DFT results

ilmenite NiTiO3 (R-3) was studied in HSE06+D3 (remark: D3 may have made this false), where its highest Γ-point phonon frequency including LO-TO splitting equals 807 cm-1.

Within r²SCAN0, CsTmZnTe3 (No. 63) is found to have a formation energy from the elements of -1.42 eV per atom.

rock-salt nickel monoxide was studied in r²SCAN+D4, where its incompressibility equals 224 GPa. In experiments on it, the bulk modulus is 195 GPa (bunsenite, periclase group, adiabatic, from compression data, Birch-Murnaghan fit).

Within DFT-PBEsol, BGO (No. 220) is found to have an incompressibility of 56 GPa.

potassium lead chloride (No. 14) (using the r2SCAN-rVV10 relaxed structure) was studied in an optimally tuned hybrid with spin-orbit coupling (remark: it relaxed far from the starting structure), where its computed bandgap energy equals 5.08 eV. Measurements on it find a band gap of 4.79 eV (monoclinic).

Within vdW-DF-cx, Au2HfAl (No. 225) is found to have an a-axis length of 6.547 Å. In experiments on it, a = 6.55 Å (Cu2AlMn type, from two-phase alloy of this nominal composition, X-ray powder diffraction).

orthorhombic heptachromium tricarbide was studied in rVV10, where its volume per atom equals 9.5 A^3/atom. In experiments on it, the volume is 9.63 Å³/atom (diffraction).

Within r²SCANh, high-temperature Ru2Ge3 is found to have a computed bandgap energy of 0.85 eV. Experimentally, Ru2Ge3 (P-4c2) has a band gap of 0.34 eV (tetragonal (high-temperature), high-temperature phase, from resistivity, resistivity vs temperature).

Within DFT (r2SCAN), β-lead(IV) oxide is found to have an a-axis length of 4.985 Å and a unit-cell parameter c of 3.405 Å. When it is measured, a = 4.946, c = 3.379 Å (rutile).

Within DFT (r2SCAN), spinel cadmium indate is found to have a volume per atom of 13.9 A^3/atom. When it is measured, the volume is 13.75 Å³/atom (diffraction).

orthorhombic BaBr2 (Pnma) was studied in vdW-DF3-opt2, where its formation energy from the elements equals -2.32 eV per atom. Experiment gives it a formation enthalpy of -755.3 kJ/mol (298 K).

corundum-type titanium sesquioxide (No. 167) was studied in PET-OMat (a learned potential that was trained on PBE), at its own relaxed structure and not DFT's, where its formation energy from the elements equals -2.86 eV per atom. Experimentally, it has a formation enthalpy of -1536 kJ/mol (Al2O3 type).

chromium monosulfide (No. 15) was studied in DFT-PBE, where its spin moment of chromium equals 2.95 Bohr magnetons. Measurements on it find an ordered moment of 3.4 μB (for Cr, 77 K).

Within DFT (LDA), Be4Si2O7(OH)2 (No. 36) is found to have an a-axis length of 8.595 Å, a lattice parameter b of 14.894 Å and a unit-cell parameter c of 4.510 Å. Measurements on it find a = 8.713, b = 15.268, c = 4.568 Å (diffraction, on the paper's own axes).

hexagonal Mn5Si3 (P63/mcm) was studied in r²SCANh, where its magnetic moment equals 1.91 μ_B/atom.

Within HSE06+D3, Ba2CuTeO6 (C2/m) is found to have a volume per atom of 13.7 A^3/atom. In experiments on Ba2CuTeO6 (I4/m), the volume is 13.50 Å³/atom (diffraction).

Within hybrid DFT (HSE06), wakefieldite (yttrium orthovanadate) is found to have a computed lowest direct bandgap of 4.59 eV. Experiment gives YVO4 (I41/amd) a band gap of 3.5 eV (host of activated phosphor).

cubic double perovskite barium magnesium tungstate was studied in r²SCAN+D3 (remark: the highest polar mode's), where its ωTO(Γ) equals 600 cm-1.

Within r²SCAN0, Na2Ti6O13 (C2/m) (on the r2SCAN structure) is found to have a computed bandgap energy of 5.71 eV. Measurements on it find a band gap of 3.5 eV (powder).

Within DFT (r2SCAN), δ-aluminum oxide hydroxide (No. 31) is found to have a shear modulus of a randomly oriented polycrystal of 150 GPa, an effective isotropic Young modulus Y of 350 GPa, a polycrystalline Poisson's ratio ν of 0.166, an elastic tensor component C11 of 440 GPa, an elastic tensor component C12 of 73.4 GPa and an elastic tensor component C33 of 365 GPa. In the lab, it shows a shear modulus of 145.2 GPa (single crystal, Brillouin scattering).

K2CuGa3Se6 (C2/c) was studied in optB86b-vdW, where its volume per atom equals 26.3 A^3/atom. As measured, it has a volume of 26.18 Å³/atom (293 K, diffraction).

Within HSE06+D3, barium magnesium fluoride (No. 36) is found to have an a-axis length of 4.091 Å, a lattice parameter b of 14.433 Å and a unit-cell parameter c of 5.794 Å. In the lab, it shows a = 4.119, b = 14.463, c = 5.811 Å (10 K, diffraction, on the paper's own axes).

marokite (CaMn2O4) was studied in vdW-DF2, where its longitudinal sound velocity equals 6.08 km/s, its transverse sound velocity vt equals 3.66 km/s and its Debye temperature θD equals 520 K.

zircon-type lutetium orthophosphate was studied in AM05, where its volume per atom equals 11.6 A^3/atom. In the lab, LuPO4 (I41/amd) shows a volume of 11.40 Å³/atom (diffraction).

B2 rhodium aluminide was studied in BLYP, where its a-axis length equals 3.036 Å. In experiments on RhAl (Pm-3m), a = 2.98 Å (CsCl type).

manganese distannide (No. 140) was studied in DFT-PBEsol, where its formation energy from the elements equals 0.00 eV per atom. As measured, MnSn2 (I4/mcm) has a formation enthalpy of -27.4 kJ/mol (tetragonal, 298 K).

potassium triniobate (No. 63) was studied in SCAN, where its a-axis length equals 3.787 Å, its lattice parameter b equals 21.175 Å and its unit-cell parameter c equals 8.958 Å. When it is measured, a = 3.799, b = 21.16, c = 8.903 Å (diffraction, on the paper's own axes).

tetragonal barium tungstate was studied in r²SCANh (remark: of the electrons alone, at long wavelengths), where its RI equals 1.78 and its n_max − n_min equals 0.00121. Measurements on it find a refractive index of 1.84 (tetragonal, at 1064 nm).

chromium gallium carbide (No. 194) was studied in DFT (r2SCAN), where its cohesive energy (Ec) equals 4.45 eV per atom.

zircon-type lutetium orthovanadate was studied in r²SCAN+D4, where its formation energy from the elements equals -3.29 eV per atom.

VAu2 (No. 63) was studied in rVV10 (remark: in its own antiferromagnetic order), where its magnetic moment equals 0.00 μ_B/atom.

hcp gadolinium metal (No. 194) was studied in BLYP (remark: in its own antiferromagnetic order), where its magnetic moment equals 0.00 μ_B/atom. When it is measured, the saturation moment per atom is 7.55 μB (literature value for single crystal).